With optB86b-vdW, we obtain for the Ti-Cu-In compound TiCu3In2 (P4/mmm, tetragonal) a DOS within ~0.2 eV of EF of 0.422 states/eV per atom, a DOS spin polarization near EF of 10.60 % and a maximum local spin moment of 0.526 μ_B.
With v2-sregTM, we obtain for Rh2PdAl (P4/mmm) (on the lattice of Rh2CuAl) a DOS within ~0.2 eV of EF of 0.860 states/eV per atom and a mean magnitude of the group velocity on the Fermi surface of 3.176 10⁵ m/s.
With HSE06, we obtain for AuAs (P-3m1) a DOS within ~0.2 eV of EF of 0.335 states/eV per atom.
Calculations on the Mn-Fe-Ni compound Mn2Fe2Ni (I4mm, tetragonal) with r2SCAN+rVV10 yield a DOS within ~0.2 eV of EF of 0.587 states/eV per atom, a DOS spin polarization near EF of -52.15 % and a maximum local spin moment of 3.853 μ_B.
With PBEsol, we obtain for CsCl-type CoSi (Pm-3m) (-0.75% biaxial strain in the (001) plane) a DOS within ~0.2 eV of EF of 0.820 states/eV per atom, a mean magnitude of the group velocity on the Fermi surface of 2.786 10⁵ m/s, a DOS spin polarization near EF of -48.99 %, a maximum local spin moment of 0.498 μ_B, a ΔE vs. the undeformed cell of -1.665 meV/atom and an avg. in-plane stress (+ = tension) of 1.627 GPa.
With rMGGAC, we obtain for calcium gold silicide (Ca2Au3Si) (R-3m, rhombohedral) (on the lattice of Ca2Pd3Si) a DOS within ~0.2 eV of EF of 0.352 states/eV per atom.
Calculations on the Rh-Pt compound RhPt3 (Pmmm, orthorhombic) with r2SCAN yield a DOS within ~0.2 eV of EF of 1.797 states/eV per atom, a modulus of rigidity (Hill average) of 83.10 GPa, a Young's modulus (Voigt–Reuss–Hill average) of 226.5 GPa, a Hill-averaged Poisson ratio of 0.363, a polycrystalline longitudinal elastic wave velocity vl of 4.496 km s⁻¹ and a transverse elastic wave velocity in the polycrystal of 2.085 km s⁻¹. When RhPt3 (alloy, Fm-3m) is measured, the Young's modulus is 201.3 GPa (compiled from Darling).
With HSE06, we obtain for Hf2TiN (Immm) a DOS within ~0.2 eV of EF of 0.342 states/eV per atom and a mean magnitude of the group velocity on the Fermi surface of 4.950 10⁵ m/s.